{"compound": "NaInCl2", "space_group": "R-3m", "method": "r2SCAN+rVV10", "volume [A^3/atom]": 26}
{"compound": "Pd4Zn2GaAl", "space_group": "R-3m", "method": "r2SCAN+rVV10", "volume [A^3/atom]": 14}
{"compound": "Mg2Ir3As", "space_group": "P63/mmc", "method": "r2SCAN", "volume [A^3/atom]": 16}
{"compound": "Li4UO5", "space_group": "I4/m", "method": "r2SCAN+U", "volume [A^3/atom]": 10}
{"compound": "LaMgPb", "space_group": "P-62m", "method": "PBE", "volume [A^3/atom]": 30}
{"compound": "CsSbSe4", "space_group": "C2/c", "method": "r2SCAN+rVV10", "volume [A^3/atom]": 33}
{"compound": "YInP2Se6", "space_group": "P21", "method": "r2SCAN", "volume [A^3/atom]": 26}
{"compound": "W2TcAlSi5", "space_group": "Fmm2", "method": "r2SCAN", "volume [A^3/atom]": 13}
{"compound": "LiZnO", "space_group": "R-3m", "method": "rev-vdW-DF2", "volume [A^3/atom]": 13}
{"compound": "K2Zr(BO3)2", "space_group": "R-3m", "method": "r2SCAN", "volume [A^3/atom]": 13, "experiment": "volume 12.83 Å³/atom (diffraction)"}
{"compound": "TiVH3", "space_group": "Cmmm", "method": "r2SCAN", "volume [A^3/atom]": 8}
{"compound": "La2Rh2Au", "space_group": "Cmmm", "method": "r2SCAN", "volume [A^3/atom]": 23}
{"compound": "Sr4Bi2Te3I2", "space_group": "R-3m", "method": "optB86b-vdW", "volume [A^3/atom]": 39}
{"compound": "KSnBO3", "space_group": "P-3m1", "method": "r2SCAN", "volume [A^3/atom]": 16}
{"compound": "TlY2O2", "space_group": "I4/mmm", "method": "r2SCAN", "volume [A^3/atom]": 21}
{"compound": "ordered In0.5Al0.5N", "space_group": "I-42d", "method": "HSE06", "volume [A^3/atom]": 13}
{"compound": "NaAuGa", "space_group": "Imm2", "method": "r2SCAN", "volume [A^3/atom]": 21}
{"compound": "Lu3FeN4", "space_group": "Pmmm", "method": "r2SCAN", "volume [A^3/atom]": 12}
{"compound": "CsW3O9", "space_group": "P6/mmm", "method": "r2SCAN+rVV10", "volume [A^3/atom]": 14}
{"compound": "NaPH2S4", "space_group": "Fdd2", "method": "r2SCAN+rVV10", "volume [A^3/atom]": 19}
{"compound": "YH3", "space_group": "Pm-3n", "method": "r2SCAN", "volume [A^3/atom]": 9, "experiment": "YH3 (P-3c1): volume 9.57 Å³/atom (diffraction)"}
{"compound": "Na5SnSb4", "space_group": "P4/m", "method": "r2SCAN+rVV10", "volume [A^3/atom]": 25}
{"compound": "Ba2AgO", "space_group": "Cmme", "method": "r2SCAN+rVV10", "volume [A^3/atom]": 34}
{"compound": "Ra2Pd2Ag", "space_group": "Immm", "method": "PBE", "volume [A^3/atom]": 29}